r2SCAN+rVV10 and r2SCAN run on W2SeS3 in Pm (remark: signs depend on the cell's orientation) finished: piezoelectric tensor component e11 = 0.34 C/m², piezoelectric tensor component e12 = -0.35 C/m², piezoelectric tensor component e13 = 0.00 C/m², piezoelectric tensor component e15 = -0.01 C/m², piezoelectric tensor component e24 = -0.01 C/m², piezoelectric tensor component e26 = -0.34 C/m²
r2SCAN with spin–orbit coupling run on AlGeTe in R-3m, #166, CB electrons (remark: The undoped crystal's own electrons and holes change the coefficient by 10 μV/K or more up to 10¹⁸ per cm³ at 900 K, and the second set's often at heavier doping and lower temperature too. Those values hang on the gap, and on giving electrons and holes the same relaxation time. r2SCAN usually makes a gap too narrow. HSE06 gives these bands a gap of 1.20 eV) finished: thermoelectric power (TEP) at 300 K with doping of 1e+18 per cubic centimetre = -250 μV K⁻¹, thermoelectric power (TEP) at 300 K with doping of 1e+19 per cubic centimetre = -117 μV K⁻¹, thermoelectric power (TEP) at 300 K with doping of 1e+20 per cubic centimetre = -80 μV K⁻¹, thermoelectric power (TEP) at 300 K with doping of 1e+21 per cubic centimetre = -35 μV K⁻¹
r2SCAN with spin–orbit coupling run on Cu2BeSnTe4 in I-4, #82, p-type conduction (remark: The undoped crystal's own electrons and holes change the coefficient by 10 μV/K or more up to 10¹⁸ per cm³ at 300 K, up to 10¹⁹ at 600 K and up to 10²⁰ at 900 K, and the second set's often at heavier doping and lower temperature too. Those values, of which some even have their sign reversed, hang on the gap, and on giving electrons and holes the same relaxation time. r2SCAN usually makes a gap too narrow. HSE06 gives these bands a gap of 0.57 eV) finished: thermoelectric power (TEP) at 900 K with doping of 1e+18 per cubic centimetre = -24 μV K⁻¹, thermoelectric power (TEP) at 900 K with doping of 1e+19 per cubic centimetre = 9 μV K⁻¹, thermoelectric power (TEP) at 900 K with doping of 1e+20 per cubic centimetre = 171 μV K⁻¹, thermoelectric power (TEP) at 900 K with doping of 1e+21 per cubic centimetre = 99 μV K⁻¹
r2SCAN with spin–orbit coupling run on HgCd3S4 in P-43m, #215 (remark: The undoped crystal's own electrons and holes change the coefficient by 10 μV/K or more up to 10¹⁸ per cm³ at 900 K, and the second set's often at heavier doping and lower temperature too. Those values hang on the gap, and on giving electrons and holes the same relaxation time. r2SCAN usually makes a gap too narrow. HSE06 gives these bands a gap of 1.65 eV) finished: ratio of electrical conductivity to relaxation time at 600 K without doping = 0.00018 ×10¹⁸ per Ω m s, ratio of electrical conductivity to relaxation time at 900 K without doping = 0.011 ×10¹⁸ per Ω m s
HSE06 run on CZTS in P-42c, #112 finished: ε∞ = 7.05, n = 2.65, Δn = 0.016, below-gap reflectance = 0.205, electronic polarizability = 25.3 Å³ per formula unit [observed: Cu2ZnSnS4 (I-4): refractive index 2.694 (at 1549.8 nm, 300 K, spectroscopic ellipsometry); Cu2ZnSnS4 (I-4): electronic permittivity 7.2 (room-temperature ellipsometry)]
r2SCAN+rVV10 run on SnBSe3 in P1, #1, at 600 K finished: median group velocity of heat-carrying phonons along the direction of lowest thermal conductivity = 1.1 km/s, median phonon lifetime (heat-carrying modes, minimum-κ direction) = 8.8 ps
r2SCAN run on Ba2Sn3O8 in C2/m finished: ωLO,max = 634 cm-1
r2SCAN run on SrSbF7 in P-1, #2, at 300 K finished: third-order anharmonic force in classically sampled thermal configurations as a percent of the harmonic force = 18, four-phonon scattering as a percentage of all scattering of heat-carrying phonons = 24, percent of lattice heat conduction due to interband phonon tunneling = 30
r2SCAN run on calcium magnesium nitride in P-3m1, #164 finished: Raman shift of the strongest line = 345 cm-1, percent area of the most intense Raman band = 51, Raman scattering efficiency of the most intense mode = 130 ×10⁻⁹ per cm per sr, summed Raman efficiency ΣS_i (all peaks) = 250 ×10⁻⁹ per cm per sr, orientationally averaged clamped-ion permittivity = 5.16
r2SCAN run on RhAsTe in P213 finished: E above hull = 8 meV/atom, cohesive energy = 4.08 eV atom⁻¹, density = 8.50 g/cc, energy of formation including the spin-orbit interaction = -0.547 eV atom⁻¹ [observed: RhAsTe (pyrite-type derivative): density 8.66 g/cm³ (298 K, X-ray density)]
r2SCAN run on scheelite-type strontium chromate, at 300 K finished: single-grain lattice thermal conductivity κl (a axis, 100 nm grain) = 2.5 W m⁻¹ K⁻¹, b-axis lattice thermal conductivity of a single 100 nm grain = 2.5 W m⁻¹ K⁻¹, single-grain lattice thermal conductivity κl (c axis, 100 nm grain) = 1.8 W m⁻¹ K⁻¹
HSE06 run on SrAl4Sb2O12 in I4/m, #87 finished: ε∞ = 3.18, n = 1.78, Δn = 0.048, below-gap reflectance = 0.079, electronic polarizability = 21.1 Å³ per formula unit
r2SCAN run on MgGeB2O6 in C2/c, #15 finished: centroid of the Mg-projected phonon DOS = 368 cm-1, centroid of the Ge-projected phonon DOS = 274 cm-1, centroid of the B-projected phonon DOS = 803 cm-1, centroid of the O-projected phonon DOS = 567 cm-1
r2SCAN+U run on calcium manganese pyrophosphate in P-1, #2 finished: mean on-site interatomic force constant (IFC) for Ca = 113 N/m, mean on-site interatomic force constant (IFC) for Mn = 124 N/m, mean on-site interatomic force constant (IFC) for P = 1026 N/m, mean on-site interatomic force constant (IFC) for O = 355 N/m
r2SCAN run on La2Bi7O14 in P1 finished: E above hull = 66 meV/atom, cohesive energy = 4.52 eV atom⁻¹, density = 7.90 g/cc, energy of formation including the spin-orbit interaction = -1.630 eV atom⁻¹
r2SCAN run on AgTiTeO6 in C2/c, #15, at 600 K finished: wavenumber below which modes carry 50% of the heat in a polycrystal with 100 nm grains = 70 cm-1, wavenumber below which modes carry 90% of the heat in a polycrystal with 100 nm grains = 209 cm-1